According to r²SCAN+rVV10, K6LiCu3Si2As6(10-11) (space group R32) (remark: may be polar) has a surface energy of 0.64 J m⁻².

According to DFT-r2SCAN, Cu2MgCr4S8 (space group R-3m) (remark: the magnetic order is undecided) has a net magnetization of 0.80 μB/atom.

According to r²SCAN+rVV10, InGaSe3 (space group Cc) has a B0 of 32 GPa.

According to DFT-HSE06, Hg2SiTe4 (space group I-42m) has a calculated minimum direct band gap of 1.46 eV.

At the DFT-r2SCAN level, Zn3TiVN5(010) (space group P2_1) shows a surface energy of 1.57 J m⁻².

At the DD-r²SCANH with spin-orbit coupling level, ordered RbTa0.5Nb0.5O3 (space group I4mm) shows a calculated energy band gap of 3.89 eV.

At the PBEsol, with the gap widened to HSE06's level, Zn2GaAsS2 (space group Cmc2_1) (carriers: electrons) shows an optical dielectric constant ε∞ with the gap opened to match HSE06 of 6.6 and a total (electronic + ionic) dielectric constant with the gap shifted to that of HSE06 of 9.7.

According to DFT-r2SCAN, 211 MAX phase Ta2AlC has a shear modulus of 129 GPa and an elastic modulus (E) of 321 GPa. Experimentally, it has a shear modulus of 121 GPa (polycrystal, experiment) and a Young's modulus of 292 GPa (211 MAX phase).

According to DFT-r2SCAN, calcite-type CrBO3 (temperature: 300) (remark: without scattering by spins) has a max. principal κL (300 K, BTE, r2SCAN) of 50.74 W/m-K, a lattice contribution to the thermal conductivity at 300 K (directional average, single isotope per element, r2SCAN + BTE) of 50.09 W/m-K, a r2SCAN-BTE κl ∥ a at 300 K of 50.74 W/m-K, a phonon thermal conductivity along b at 300 K from r²SCAN Boltzmann transport calculations of 50.74 W/m-K and a lattice thermal conductivity κL in the c direction at 300 K from the phonon BTE with the r2SCAN functional of 45.49 W/m-K.

According to DFT-r2SCAN, ZnBe4Te5 (space group I-4m2) has a B0 of 57 GPa.

According to r²SCAN with spin-orbit coupling, by independent particles and with the shift to HSE06's gap, at long wavelengths, ScAlTeO6 (space group P4_2nm) (gap: HSE06, wavelength: 589, thickness: 500) has a static refractive index (independent-particle approximation with spin-orbit coupling) of 1.91 and a Δn(ω→0) (IPA+SOC) of 0.095.

At the r²SCAN+rVV10 level, PtTe4 (space group P4/m) shows an average volume per atom of 28.1 Å3/atom.

At the DFT-HSE06 level, NaH (space group P6_3/mmc) shows a calculated energy band gap of 4.43 eV.

According to DFT-PBEsol, LiBa3Nb2O5(BO3)2F (space group Amm2) has a formation energy of -2.88 eV per atom.

According to DFT-r2SCAN, TiMnCo4Ge2 (space group I4_1/amd) has a ρ of 8.45 g/cc, an energy relative to the most stable decomposition products of -5 meV/atom, a cohesive energy (E_coh) of 4.71 eV per atom and a N(EF) of 0.14 per eV per atom.

At the r²SCAN+rVV10 level, ScAgCd(112) (space group I4mm) shows a surface energy of 1.40 J m⁻².

At the r²SCAN+rVV10 level, ordered Cd0.25Zn0.75Se(10-2) (space group P2_1) shows a surface energy of 0.49 J m⁻².

According to DFT-r2SCAN, Rb6SrF8 (space group Fm-3m) has an average volume per atom of 23.7 Å3/atom.

According to DFT-HSE06, Li2CuTaTe2S2 (space group Cmm2) has a calculated minimum direct band gap of 2.81 eV, a calculated band gap including spin-orbit coupling of 2.40 eV, a ρ of 4.13 g/cc and an energy relative to the most stable decomposition products of 78 meV/atom.

According to DFT-r2SCAN, MgGa2HfN4 (space group R-3m) (remark: without LO-TO splitting) has an ω_max(Γ) of 894 cm-1.

At the DFT-r2SCAN level, Li3W2N4 (space group P-6m2) shows a ρ of 8.98 g/cc, an energy relative to the most stable decomposition products of 75 meV/atom, a cohesive energy (E_coh) of 5.19 eV per atom and a N(EF) of 0.17 per eV per atom.

According to DFT-r2SCAN, Na5SrNbP4 (space group Cmc21) (temperature: 300) has a max. principal κL (300 K, BTE, r2SCAN) of 1.55 W/m-K, a lattice contribution to the thermal conductivity at 300 K (directional average, single isotope per element, r2SCAN + BTE) of 1.34 W/m-K, a four-phonon (4ph) share of scattering among the phonons responsible for heat transport at 300 K from the Peierls–Boltzmann equation in r2SCAN of 6.7 %, a Λ50 at 300 K (phonon BTE, r2SCAN) of 25.4 nm, a r2SCAN-BTE κl ∥ a at 300 K of 1.11 W/m-K and a phonon thermal conductivity along b at 300 K from r²SCAN Boltzmann transport calculations of 1.36 W/m-K.

According to DFT-r2SCAN, ordered MnGa0.5Al0.5Si(001) (space group P4mm) (no spin) (remark: may be polar) has a surface energy of 1.57 J m⁻².

According to DFT-r2SCAN, ordered Hf0.5Zr0.5O2 (space group P2/c) has a formation energy of -3.74 eV per atom.

At the phonons alone in r²SCAN, at 300 K level, Nb5TcNi2B6 (space group Cm) shows a r2SCAN electron mean free path at 300 K, including any spin-orbit correction of 3.9 nm and a ρph(300 K) of 70.96 micro-ohm cm.

According to r²SCAN+rVV10, La3Ag (space group R-3c) has a ρ of 6.74 g/cc, an energy relative to the most stable decomposition products of 89 meV/atom, a cohesive energy (E_coh) of 4.01 eV per atom and a N(EF) of 1.18 per eV per atom.

At the DFT-r2SCAN level, La3Lu5Pd4 (space group P4/mmm) shows a B0 of 55 GPa.

At the r²SCAN+U level, LiCuO (space group I4/mmm) shows a calculated minimum direct band gap of 2.46 eV.

At the r²SCAN+rVV10 level, the (110) surface of Ag3Sn3Ge2P6 (space group I-43m) shows a surface energy of 0.95 J m⁻².

At the r²SCAN+rVV10 level, ordered RbBr0.5Cl2.5(100) (space group Pmc2_1) shows a surface energy of 0.18 J m⁻².

At the DFT-r2SCAN level, Li13Cr3Mn2Si10HF10 (space group P4mm) shows a ρ of 3.55 g/cc, an energy relative to the most stable decomposition products of 40 meV/atom and a cohesive energy (E_coh) of 4.17 eV per atom.

At the r²SCAN's bands fitted to HSE06's (with spin-orbit coupling) level, AgGe2SbTe4 (space group R-3m) (temperature: 600, bands: hse06, doping: 21) shows a HSE06+SOC band gap of the bands used (negative for band overlap) of 0.23 eV.